Computed values

When trigonal Cu2 Ga1 O4 Sc1 (P3̄m1) is calculated with GW (G₀W₀@PBE), the calculated minimum direct band gap is 2.563 eV.
We ran GGA-PBE on tetragonal Hf1 O6 Sn1 Sr2 (I4/m) (+3% (001) biaxial strain) and found that its calculated minimum direct band gap is 3.764 eV.
When trigonal Pt2 S3 Tl1 (P3̄m1) (-1.5% (0001) biaxial strain) is calculated with WC, the calculated minimum direct band gap is 1.056 eV.
When trigonal S1 Se1 Zn2 (P3m1) is calculated with HSE, the calculated minimum direct band gap is 2.438 eV.
Experimentally, SrHfO3 (Pnma) has a band gap of 6.1 eV (film, spectroscopic ellipsometry). When cubic perovskite SrHfO₃ is calculated with PBE0@PBE, the calculated minimum direct band gap is 6.570 eV.
We ran r2SCAN+rVV10 on Pb2SnI6 (P-3m1) (+3% biaxial strain in the (0001) plane) and found that its calculated minimum direct band gap is 2.234 eV.
We ran GGA-PBEsol on Sr4Cl5F3 (P-43m) and found that its calculated minimum direct band gap is 5.137 eV.
Experiment gives Ba1 S1 (NaCl structure, Fm-3m) a smallest direct gap of 3.94 eV (2 K, at X). We ran DFT-LDA on hexagonal Ba1 S1 (P6₃/mmc) (wurtzite starting geometry) and found that its calculated minimum direct band gap is 2.354 eV.
We ran HSE06@PBE on tetragonal La1 O4 Ta1 (P4̄m2) (in the unit cell of YTaO₄) and found that its calculated minimum direct band gap is 3.495 eV.
We ran PBE0@PBE on monoclinic Cd1 Mo2 O8 Zn1 (P2) and found that its calculated minimum direct band gap is 4.760 eV.
When MgCdSn2O6 (R3) (+1% uniaxial strain along [1-100]) is calculated with PBEsol+D3(BJ), the calculated minimum direct band gap is 1.708 eV.
We ran r2SCAN+rVV10 on Mo2STe3 (Imm2) (+1% biaxial strain in the (010) plane, other dimensions held) and found that its calculated minimum direct band gap is 0.626 eV.